Calculated properties

| crystal | space group | method | volume per atom [Å^3/atom] | experiment |
|---|---|---|---|---|
| rock-salt NaCl | Fm-3m | PET-OMat-S (machine-learned potential) | 23.1 | volume 21.99 Å³/atom (293 K, diffraction) |
| Ba1 Sn1 Sr1 Te3 | C2 | PET-MAD-S 1.6 (machine-learned potential) | 38.3 | - |
| Cd1 Hg1 Te3 Zn1 | P3m1 | PET-OMAD-S (machine-learned potential) | 32.2 | - |
| Cr3 Sc1 W2 | Cm | HSE06 hybrid DFT | 14.2 | - |
| Pt6 Ti1 Zn1 | P4/mmm | DFT (PBEsol) | 14.7 | - |
| Ge1 Ni1 Pd1 | P21/m | DFT (PBEsol) | 13.3 | - |
| YCuSi3 | P2/m | r2SCAN meta-GGA | 17.0 | - |
| boron nitride | Fmm2 | r2SCAN+rVV10 | 8.9 | BN (F-43m): volume 5.91 Å³/atom (diffraction) |
| Bi1 Cs4 O5 Sb1 | Cm | optB88-vdW | 27.6 | - |
| Fe1 Ni2 Pt4 | Immm | DFT (PBEsol) | 13.3 | - |
| Al2 Mo1 Nb1 Ti1 | P-1 | DFT (PBEsol) | 15.8 | - |
| Al6 As4 Ga1 In1 P4 | Imm2 | MS-PBEl | 22.6 | - |